Computed values

1. silica (SiO2) [Pnnm], Al incorporated on the Si sublattice, 1 in 16: DFT (PBEsol) theoretical largest eigenvalue gap in the neighborhood of the Fermi level 5.415 eV, theoretical energy of the lowest unoccupied state relative to the highest occupied state 0.000 eV [experimental value: undoped SiO2 (phase not stated): band gap 9.0 eV (indirect)]
2. W4MoS7Se3 [Cm], neutral W self-interstitial, 30-atom cell: DFT (PBEsol) theoretical largest eigenvalue gap in the neighborhood of the Fermi level 0.294 eV, theoretical energy of the lowest unoccupied state relative to the highest occupied state 0.000 eV
3. SrY2F8 [P4/mmm], neutral F vacancy, 33-atom cell: hybrid DFT (HSE06) theoretical largest eigenvalue gap in the neighborhood of the Fermi level 6.593 eV, theoretical energy of the lowest unoccupied state relative to the highest occupied state 1.592 eV, net spin magnetisation per cell 1 μB, largest atomic spin magnetic moment 0.059 μB
4. LaSAt [R-3m]: HSE06+D3(BJ) theoretical largest eigenvalue gap in the neighborhood of the Fermi level 3.147 eV, theoretical energy of the lowest unoccupied state relative to the highest occupied state 3.147 eV
5. SrCa3Sn4O12 [Pm], Al incorporated on the Sn sublattice (site 2 of 2), 1 in 8: DD-r2SCANH theoretical largest eigenvalue gap in the neighborhood of the Fermi level 2.729 eV, theoretical energy of the lowest unoccupied state relative to the highest occupied state 2.556 eV, net spin magnetisation per cell 1 μB, largest atomic spin magnetic moment 0.528 μB
6. MgZn3O4 [P21/m], neutral O vacancy (next to 6 Zn), 32-atom cell: M06-SX theoretical largest eigenvalue gap in the neighborhood of the Fermi level 2.388 eV, theoretical energy of the lowest unoccupied state relative to the highest occupied state 2.388 eV [experimental value: MgZn3O4 (alloy, P63mc): band gap 3.83 eV (film, optical absorption)]
7. γ-gallium selenide, Rh incorporated on the Ga sublattice (site 1 of 2), 1 in 14: rVV10 theoretical largest eigenvalue gap in the neighborhood of the Fermi level 0.226 eV, theoretical energy of the lowest unoccupied state relative to the highest occupied state 0.226 eV [experimental value: undoped GaSe (R3m): band gap 2.1 eV (Photoluminescence)]
8. Ba3La4O9 [R3], Sc incorporated on the La sublattice (site 4 of 4), 1 in 8: hybrid DFT (HSE06) theoretical largest eigenvalue gap in the neighborhood of the Fermi level 4.430 eV, theoretical energy of the lowest unoccupied state relative to the highest occupied state 4.430 eV
9. Hf4SSe7 [Pm], Zr incorporated on the Hf sublattice (site 3 of 4), 1 in 8: HISS theoretical largest eigenvalue gap in the neighborhood of the Fermi level 1.459 eV, theoretical energy of the lowest unoccupied state relative to the highest occupied state 1.459 eV
10. Mg2TeO5 [C2/c], neutral Mg on the Te site, 48-atom cell: hybrid DFT (HSE06) theoretical largest eigenvalue gap in the neighborhood of the Fermi level 2.547 eV, theoretical energy of the lowest unoccupied state relative to the highest occupied state 2.547 eV, net spin magnetisation per cell 4 μB, largest atomic spin magnetic moment 0.839 μB
11. Cd3Hg3SeTe5 [P3m1], Zn incorporated on the Hg sublattice (next to 1 Se and 3 Te), 16.7% Zn: HSE12s theoretical largest eigenvalue gap in the neighborhood of the Fermi level 0.418 eV, theoretical energy of the lowest unoccupied state relative to the highest occupied state 0.418 eV
12. chalcopyrite CuBSe2, In incorporated on the Cu sublattice, 1 in 10: DFT (PBEsol) theoretical largest eigenvalue gap in the neighborhood of the Fermi level 0.788 eV, theoretical energy of the lowest unoccupied state relative to the highest occupied state 0.244 eV
13. zirconium tetraiodide (ZrI4) [C2/c], neutral I vacancy (site 3 of 4), 40-atom cell: r2SCAN+rVV10 theoretical largest eigenvalue gap in the neighborhood of the Fermi level 1.315 eV, theoretical energy of the lowest unoccupied state relative to the highest occupied state 0.522 eV
14. antiperovskite Y3AlC, Hg incorporated on the Al sublattice, 1 in 8: r2SCAN0 (remark: doubtful) theoretical largest eigenvalue gap in the neighborhood of the Fermi level 0.380 eV, theoretical energy of the lowest unoccupied state relative to the highest occupied state 0.380 eV, net spin magnetisation per cell 5 μB
15. Al6As5Sb [R3], neutral Sb on the As site (site 2 of 3), 48-atom cell: HSE12s theoretical largest eigenvalue gap in the neighborhood of the Fermi level 2.064 eV, theoretical energy of the lowest unoccupied state relative to the highest occupied state 2.064 eV
16. PbCd5S3Se3 [Cm], neutral Cd vacancy (site 3 of 5), 36-atom cell: GW (G0W0 from r2SCAN) theoretical largest eigenvalue gap in the neighborhood of the Fermi level 0.682 eV